At the r2SCAN+D3(BJ) level, a neutral interstitial hydrogen atom in SnSi7Ge8 in #119 (32-atom cell) (remark: doubtful) shows a calculated maximum bandgap in the neighbourhood of the Fermi energy of 0.484 eV.

According to DFT-LDA, S substituting for P (site 2 of 5) in a sheet of Ge5SiAsP5 (20% S) has a calculated maximum bandgap in the neighbourhood of the Fermi energy of 0.399 eV and a calculated electronic gap between occupied and empty levels of 0.000 eV.

As measured, GaAl3O6 (alloy, R-3c) has a band gap of 7.88 eV (film, XPS energy-loss onset). According to PBE+D3(BJ), the gallium aluminum oxide GaAl3O6 in #146 has a calculated maximum bandgap in the neighbourhood of the Fermi energy of 4.867 eV and a calculated electronic gap between occupied and empty levels of 4.867 eV.

At the GGA-PBEsol level, a neutral silicon vacancy in GeSiN2O in #8 (30-atom cell) shows a calculated maximum bandgap in the neighbourhood of the Fermi energy of 2.345 eV and a calculated electronic gap between occupied and empty levels of 0.301 eV.

Experiment gives SiO2 (phase not stated) a band gap of 9.0 eV (300 K). At the GGA-PBEsol level, SiO2 in #33 shows a calculated maximum bandgap in the neighbourhood of the Fermi energy of 5.633 eV and a calculated electronic gap between occupied and empty levels of 5.633 eV.

According to HSE06@PBE, SnSi7C8 in #8 has a calculated maximum bandgap in the neighbourhood of the Fermi energy of 2.550 eV and a calculated electronic gap between occupied and empty levels of 2.550 eV.

In the lab, undoped NaCl (NaCl type, Fm-3m) shows a band gap of 8.5 eV. At the RPBE level, Br substituting for Cl in rock-salt NaCl in Fm-3m (1 in 27) shows a calculated maximum bandgap in the neighbourhood of the Fermi energy of 5.345 eV and a calculated electronic gap between occupied and empty levels of 5.345 eV.

As measured, AlF3 (R-3c) has a band gap of 11.0 eV (approximate value). According to BLYP, the aluminum fluoride AlF3 in #221 has a calculated maximum bandgap in the neighbourhood of the Fermi energy of 7.716 eV and a calculated electronic gap between occupied and empty levels of 7.716 eV.